Calculations on Ge2SiN4 (space group Imma) (-1.5% biaxial strain in the (001) plane) with PBEsol yield a computed electronic band gap of 2.24 eV.

Calculations on Au5Pb (space group R32) with r²SCAN (remark: without LO-TO splitting) yield an ω_max(Γ) of 121 cm⁻¹.

Calculations on ordered MgS0.2Se0.8 (space group Immm) with PET-OMAD-S (machine-learned potential) yield a lowest q = 0 optical phonon frequency ν_opt (minus sign if imaginary) of 81.32 cm⁻¹, a mean κ_lat (T = 300 K) of 5.760 W/(m K) and a mean κ_lat of the monoisotopic crystal at T = 300 K of 5.848 W/(m K).

With r2SCAN+D3(BJ)+SOC, we obtain for RbCsSc2Se4 (space group P-6m2) a computed electronic band gap of 1.59 eV.

With MACE-MPA-0 (machine-learned potential), we obtain for Hg7S3Te4 (space group Imm2) (remark: without LO-TO splitting) an ω_max(Γ) of 232 cm⁻¹.

Calculations on CdMg3SeTe3 (space group P3m1) with GLLB-SC yield a computed electronic band gap of 2.68 eV.

Calculations on CsCl-type RhIn (-3% (001) biaxial strain, out-of-plane dimension fixed) with HSE03 yield a computed electronic band gap of 0.00 eV.

Calculations on AuCu2Zn (space group P4/mmm) with optB88-vdW yield a V/N of 13.9 Å3/atom.

Calculations on Ca2PtFeN (space group P4/mmm) with HSE06 yield a net spin moment of 0.61 μB per atom.

With LDA, we obtain for TiSiC2 (space group P-4m2) ([110] axis strained uniaxially by -0.5%) a V/N of 11.4 Å3/atom.

With HSEsol, we obtain for ordered Mg0.75Cd0.25Se (space group R-3m) (keeping the Mg3ZnSe4 lattice) a computed minimum direct band gap of 2.376 eV.

With SevenNet-0 (machine-learned potential), we obtain for Na3Ti2CoO6 (space group C2/m) a bulk modulus B of 100 GPa.

With r²SCAN, we obtain for LaLuTa2O8 (space group C2) a lowest q = 0 optical phonon frequency ν_opt (minus sign if imaginary) of 97.45 cm⁻¹.

Calculations on Ta2Nb2Pt (space group Cm) (+1.2% uniaxial strain along [010]) with PBEsol yield a lowest q = 0 optical phonon frequency ν_opt (minus sign if imaginary) of 103.0 cm⁻¹.

With TASK, we obtain for Sr2ZnAs2 (space group P3m1) (remark: doubtful: the gap is so narrow that the bands may be inverted) a direction-averaged hole mass mh (harmonic mean) of 0.687 m0.

With HSE06, we obtain for NiAuPb2 (space group P-3m1) an electronic DOS in a window of about ±0.2 eV centered on the Fermi energy of 0.464 states/eV per atom and a Fermi velocity averaged over the Fermi surface of 8.597 10⁵ m/s.

With LDA, we obtain for CsGeSbBr6 (space group P312) a VRH shear modulus G of 2.60 GPa, a VRH-averaged elastic modulus E of 7.11 GPa, an elastic tensor component C11 of 25.01 GPa, an elastic tensor component C12 of 18.93 GPa and an elastic tensor component C13 of 12.16 GPa.

With r²SCAN, we obtain for In2Ga4SbP5 (space group Cm) a V/N of 23.2 Å3/atom.

Calculations on Y4As3S (space group Cmmm) with LDA yield an electronic DOS in a window of about ±0.4 eV centered on the Fermi energy of 0.226 states/eV per atom.

Calculations on SrCuRuGe2 (space group I-4m2) with r2SCAN+rVV10 yield a computed electronic band gap of 0.00 eV.

Calculations on SrIn2O4 (space group Cmcm) with SevenNet-l3i5 (machine-learned potential) yield a V/N of 14.0 Å3/atom. Measurements on SrIn2O4 (Pnma) find a volume of 13.10 Å³/atom (diffraction).

Calculations on monoclinic WO3 (space group P2_1/c) ([100] axis strained uniaxially by -3%) with PET-OMat-S (machine-learned potential) yield a V/N of 13.7 Å3/atom. In the lab, unstrained WO3 (P21/c) shows a volume of 13.22 Å³/atom (diffraction).

With DD-r2SCANH, we obtain for Bi2Sb2SSeTe4 (space group Cm) ([001] axis strained uniaxially by -1%) a computed electronic band gap of 0.76 eV.

Calculations on BaPtGe3 (space group I4mm) with MACE-MPA-0 (machine-learned potential) yield a V/N of 22.2 Å3/atom. Experimentally, it has a volume of 21.31 Å³/atom (293 K, diffraction).

Calculations on CaPtCu4 (space group P-6m2) with PBEsol (remark: without LO-TO splitting) yield an ω_max(Γ) of 269 cm⁻¹.

With vdW-DF-cx, we obtain for GaAlNAs (space group Pmn21) a V/N of 16.0 Å3/atom.

With PBEsol, we obtain for LaCuGe2Si (space group I4mm) a ρλ along the c-axis of 40.79 10⁻¹⁶ Ω m².

Calculations on InAl2P3 (space group I-4m2) ([001] axis strained uniaxially by +3%) with HSE06 yield a computed electronic band gap of 2.14 eV.

Calculations on Cd4SSeTe2 (space group R3m) (+1% biaxial strain parallel to (0001)) with HSE06 yield a computed minimum direct band gap of 0.955 eV, a strain energy per atom of 1.525 meV per atom and an average in-plane stress (tensile positive) of 0.779 GPa.

With DD-PBE0, we obtain for rhombohedral BaTiO3 (space group R3m) a computed minimum direct band gap of 4.112 eV. As measured, BaTiO3 (P4mm) has a smallest direct gap of 3.05 eV (298 K, optical absorption).

With HSE06, we obtain for GaAl2B2As5 (space group R3m) (on the lattice of InAl2B2As5) a computed minimum direct band gap of 0.884 eV.

With AK13, we obtain for Ba4SrO5 (space group I4/m) a mean high-frequency relative permittivity of 3.647, a long-wavelength refractive index n∞ averaged over polarisation directions of 1.910 and a Δn (ne − no) of 0.004.